Computed values

Formula	Space group	System	Functional	Remark	Result	measured
Ga7NAs6	R3	on the lattice of Al7NAs6	evGW0@PBEsol	-	calculated smallest direct gap 1.114 eV	-
Ag2KPS4	I-42m	-	WC	-	calculated smallest direct gap 1.508 eV	-
GaAlMg6	P4/mmm	-	PET-OMat-S (machine-learned potential)	without LO-TO splitting	highest zone-center phonon 256 cm-1	-
AuZnBa4	P4/mmm	-	vdW-DF3-opt1	-	volume 40.7 Å³/atom	-
Sc2O2S	P-3m1	-1.5% biaxial strain in the (0001) plane	sX-LDA	-	calculated smallest direct gap 3.564 eV	-
Mo4Se7S	Cm	-	r2SCAN+rVV10	-	density 6.402 g/cm³; mean distance to the nearest neighbour 2.505 Å; lattice constant a 26.39 Å; lattice constant b 3.271 Å; lattice constant c 5.920 Å; β of the conventional cell 100.4 °	-
AlMgAsO	Pca21	-	MACE-MPA-0 (machine-learned potential)	-	elastic Debye temperature 333.6 K	-
Mn5Sc	F-43m	-	PET-OMat-S (machine-learned potential)	not the ground state	volume 12.8 Å³/atom	-
B2 MnPd	Pm-3m	+2% biaxial strain in the (110) plane	HISS	not the ground state; doubtful	energy relative to the unstrained cell 2.064 meV/atom	-
Mg2Zn2S3Te	Amm2	-3.6% uniaxial strain along [010]	r2SCAN+D3(BJ)	-	energy relative to the unstrained cell 6.855 meV/atom; uniaxial stress, positive in tension -2.685 GPa	-
orthorhombic BaSi2	-	+1.5% uniaxial strain along [001]	r2SCAN+D4	-	calculated smallest direct gap 1.172 eV	BaSi2 (Pnma): smallest direct gap = 1.39 eV (film, 500 nm, 295 K, direct absorption edge from photocurrent spectrum)
GaRbCl3	C2/m	-	GGA-PBEsol	-	mean electronic relative permittivity 2.673; long-wavelength refractive index (mean over directions) 1.635	-
Co2MgSr3O6	C2	-	HSE06 hybrid DFT	not the ground state	calculated band gap 2.63 eV	-
BaCa3Si8	R32	-	GGA-PBEsol	-	formation energy -0.38 eV/atom	-
InLuOSe2	P4/nmm	-	MS1	-	volume 20.8 Å³/atom	-
Al2MgGeN4	I-42m	-	PET-OMat-S (machine-learned potential)	-	elastic constant C44 151.5 GPa; Poisson's ratio (Hill average) 0.251; longitudinal speed of sound in a polycrystal 8.960 km/s; transverse speed of sound in a polycrystal 5.165 km/s; elastic Debye temperature 760.4 K	-
Sn2PbSi5	Cmm2	-	GGA-PBEsol	-	volume 25.4 Å³/atom	-
AgCaI2Br	C2	-	GGA-PBEsol	-	transverse speed of sound in a polycrystal 1.310 km/s; elastic Debye temperature 138.0 K	-
In4PNSb2	Amm2	-	r2SCAN meta-GGA	-	volume 27.0 Å³/atom	-
AlCuNiSr	R3m	-	PET-OMat-S (machine-learned potential)	-	formation energy -0.31 eV/atom	-
Zn3Mg3S2Te3Se	Cm	-	HSE06 hybrid DFT	-	calculated band gap 2.39 eV	-
GaZr4GeC2	P-6m2	-	GGA-PBEsol	-	lowest optical phonon at the zone centre (negative if imaginary) 72.70 cm⁻¹; resistivity from phonons at 300 K (in the basal plane) 21.43 μΩ cm; resistivity from phonons at 300 K (along c) 40.33 μΩ cm; electron-phonon coupling constant λ 0.339; electrons' mean free path at 300 K 8.402 nm	-
hexagonal diamond Si	-	+0.75% biaxial strain in the (0001) plane	DFT-LDA	-	lowest optical phonon at the zone centre (negative if imaginary) 95.75 cm⁻¹	-
La2YScO6	P1	-	GGA-PBEsol	-	volume 15.4 Å³/atom	-